Simulation summary

ordered In0.25Ga0.75N (space group No. 156) (-2% uniaxial strain along [0001]) was studied in GFN1-xTB (tight binding), where its V/N equals 13.8 Å³ per atom.

Within SCAN, wurtzite BP is found to have a m_e* of 0.34 mₑ. When BP (zincblende, F-43m) is measured, the electron mass is 0.67 m_e (300 K).

Within DFT-r2SCAN, ordered Hf0.5Zr0.5SiO4 (space group No. 38) is found to have a calculated E_g (direct) of 3.839 eV.

Within PET-OMAD-S (machine-learned potential), ordered CdS0.5Se0.5 (space group No. 123) is found to have a V/N of 21.1 Å³ per atom.

CdIn2Se4 (space group No. 121) (at 3 GPa) was studied in DFT-PBE, where its relative volume variation equals -8.742 %.

Be3Al (space group No. 187) was studied in DFT-r2SCAN (remark: doubtful: it relaxed to a cell whose proportions differ from the given one's by over 8%), where its V/N equals 10.7 Å³ per atom.

Ta2ZrC3 (space group No. 71) (on the lattice of Ta2TiC3) was studied in DFT-r2SCAN, where its ⟨d_NN⟩ equals 2.194 Å and its average distance from the Zr site to its 6 nearest neighbors equals 2.238 Å.

Mg10TlIn (space group No. 5) was studied in DFT (LDA) (remark: doubtful: it includes the strain energy of another functional's geometry), where its ΔH_f equals -0.05 eV per atom.

ordered Al0.2Ga0.8As (space group No. 82) was studied in PET-OMat-S+D3(BJ) (machine-learned potential) (remark: without LO-TO splitting), where its highest Γ-point phonon frequency equals 350 1/cm.

VGeSi (space group Fdd2) (on the lattice of MoGeSi) was studied in DFT-r2SCAN, where its ⟨d_NN⟩ equals 2.568 Å and its average distance from the V site to its 10 nearest neighbors equals 2.680 Å.

Within rev-vdW-DF2, Cd2GaTaAs4 (space group No. 25) (remark: doubtful: the pseudopotential, basis or grid may have caused an error; without LO-TO splitting) is found to have a highest Γ-point phonon frequency of 249 1/cm.

Zr3Sn3N8 (space group R3) was studied in DFT-PBE, where its m_e* equals 0.29 mₑ.

Cu2InScO4 (space group P2/m) was studied in DFT-PBE (remark: doubtful), where its harmonic mean of the directional hole effective masses equals 6.903 mₑ.

Within DFT (LDA), RhIrAl2 (space group P4/mmm) is found to have a V/N of 13.0 Å³ per atom.

Within DFT-PBE, Fe5Pt3Ni2 (space group No. 123) (+1.5% uniaxial strain along [100], other dimensions held) is found to have an electronic DOS in a window of about ±0.2 eV centered on the Fermi energy of 0.700 states/eV per atom, an electron spin polarization in an energy window around E_F of -52.50 % and a highest spin magnetic moment among all atomic sites of 2.932 μ_B.

PbCl2 (space group No. 225) (+3% uniaxial strain along [110], other dimensions held) was studied in DFT-HSE06, where its calculated bandgap energy equals 4.36 eV. As measured, unstrained PbCl2 (orthorhombic, Pnma) has a band gap of 4.88 eV (298 K).

Within HSEsol, CrTaO4 (space group No. 31) is found to have a calculated bandgap energy of 1.99 eV. When CrTaO4 (alloy, P42/mnm) is measured, the band gap is 2.82 eV (UV-vis diffuse reflectance).

HfNbC2 (space group No. 187) was studied in MACE-MPA-0 (machine-learned potential), where its elastic stiffness coefficient c44 equals 10.39 GPa and its Poisson's ratio ν_H in the Hill approximation equals 0.415.

ordered PbS0.4Se0.6 (space group No. 166) (+1.5% uniaxial strain along [11-20]) was studied in DFT (LDA), where its V/N equals 26.1 Å³ per atom.

ZnRh2O4 (space group No. 227) (+1% biaxial strain in the (001) plane) was studied in DFT-PBE, where its ρ_calc equals 6.900 g cm⁻³, its ⟨d_NN⟩ equals 2.046 Å, its shortest center-to-vertex distance in the Rh coordination polyhedron equals 2.064 Å, its first-shell Rh bond distance (max.) equals 2.071 Å and its lattice strain perpendicular to the (001) planes equals -1.133 %.

Within LAK, HfAgSi2 (space group P4/nmm) (remark: doubtful: it includes the strain energy of another functional's geometry) is found to have a ΔH_f of -0.08 eV per atom.

Within DFT-PBEsol, K2NiCl4 (space group No. 123) is found to have a ΔH_f of -1.41 eV per atom.

Ga3Al2P5 (space group Cm) was studied in WC, where its calculated bandgap energy equals 1.43 eV.

Within PBE0@PBE, Hg2ZnTe3 (space group No. 5) (-1% biaxial strain in the (100) plane) is found to have a calculated bandgap energy of 1.43 eV.